Simulation summary

Mg4SnGeO8 (F-43m)
functional: MS1
electron effective mass m*: 0.31 m0

hexagonal Gd2O3 (P-3m1), +2.25% shear strain between [1-100] and [0001]
functional: r2SCAN
frequency of the lowest Γ-point optical mode (negative values denote imaginary frequencies): 103.5 cm⁻¹

BaSrO8 (C2)
functional: r2SCAN
electronic DOS in a window of about ±0.4 eV centered on the Fermi energy: 1.028 states/eV per atom
frequency of the highest optical mode at Γ in the computed cell: 1233 cm⁻¹
mixing enthalpy with respect to C2/c BaO4 and C2/c SrO4: 11.21 meV/atom

SbAsP2 (Cm)
functional: HSE06+D3(BJ)
remark: doubtful: it relaxed to a cell whose proportions differ from the given one's by over 8%
calculated energy gap: 0.0 eV

Co2PtNiAlSi (I2_12_12_1)
functional: PET-OMAD-S (machine-learned potential)
frequency of the lowest Γ-point optical mode (negative values denote imaginary frequencies): 83.88 cm⁻¹

HfRh2Pd (P4/mmm)
functional: HSE06
V/N: 15 Å3/atom

ZrMnCoGe (F-43m)
functional: HSE06
calculated energy gap: 1.2 eV

L10 MnPd
functional: LDA
electronic DOS in a window of about ±0.4 eV centered on the Fermi energy: 0.517 states/eV per atom
largest single-site spin moment (m_max): 3.595 μ_B
lab value: MnPd (CuAuI type, P4/mmm): ordered moment 4.4 μB (for Mn, 298 K, neutron diffraction)

fluorite-type AuIn2, under uniaxial strain of +0.8% in the [111] direction
functional: r2SCAN+SOC
V/N: 23 Å3/atom
lab value: unstrained AuIn2 (Fm-3m): volume 22.91 Å³/atom (diffraction)

YNi3Al4 (Im-3m)
functional: HSE06
remark: doubtful: it includes the strain energy of another functional's geometry
formation energy: -0.1 eV per atom

rubidium tribromide (P-1)
functional: r2SCAN
V/N: 42 Å3/atom

Pd7Sn (Fm-3m)
functional: r2SCAN+SOC
V/N: 15 Å3/atom

TaWMo2P4 (Pmm2)
functional: PET-MAD-S 1.6 (machine-learned potential)
bulk modulus B: 199 GPa

W3Rh (Pm-3m)
functional: r2SCAN
crystal density: 17.67 g/cc
⟨d_NN⟩: 2.791 angstrom
a-axis lattice constant: 3.947 angstrom
mean distance between the rhodium site and the 12 closest atoms: 2.791 angstrom

Cu2VTeS3 (Cm)
functional: r2SCAN+D3(BJ)
crystal density: 4.381 g/cc
⟨d_NN⟩: 2.242 angstrom
a-axis lattice constant: 7.534 angstrom
lattice parameter b: 7.849 angstrom
c lattice constant: 5.166 angstrom
β angle of the conventional unit cell: 94.39 degrees

Mg4ZrAg (P4/mmm)
functional: HSE06
electronic DOS in a window of about ±0.2 eV centered on the Fermi energy: 0.380 states/eV per atom

Mg2Zn3CdS2Se4 (P1), biaxially strained by -4.5% in the (100) plane
functional: HSE06
remark: without LO-TO splitting
top zone-centre optical mode: 381 cm⁻¹

Zn2HgAsI3 (Pm)
functional: PBEsol+D3(BJ)
harmonic average of the effective mass of holes over crystal directions: 0.324 m0

Cs2CaGeCl6 (Fm-3m)
functional: PBEsol
bulk modulus B: 29 GPa

delafossite silver aluminate (R-3m)
functional: r2SCAN
polycrystalline shear modulus in the Voigt-Reuss-Hill approximation: 63.49 GPa
isotropic Young's modulus in the Voigt–Reuss–Hill (VRH) scheme: 170.0 GPa
elastic tensor component C11: 322.3 GPa
elastic tensor component C12: 91.00 GPa
elastic tensor component C13: 67.26 GPa

MnRuRhGe (F-43m)
functional: MACE-MPA-0 (machine-learned potential)
longitudinal acoustic velocity (polycrystalline average): 5.920 km/s
polycrystalline transverse sound velocity: 2.940 km/s
θ_D^el: 408.8 K

TiTaIr2 (Pm)
functional: PBEsol+DMFT
calculated energy gap: 0.0 eV

Sr4As2O (I4mm)
functional: PBEsol+D3
calculated minimum vertical band gap: 1.216 eV

Hf2TiTe6 (P-3m1)
functional: r2SCAN+D3(BJ)
frequency of the lowest Γ-point optical mode (negative values denote imaginary frequencies): 18.26 cm⁻¹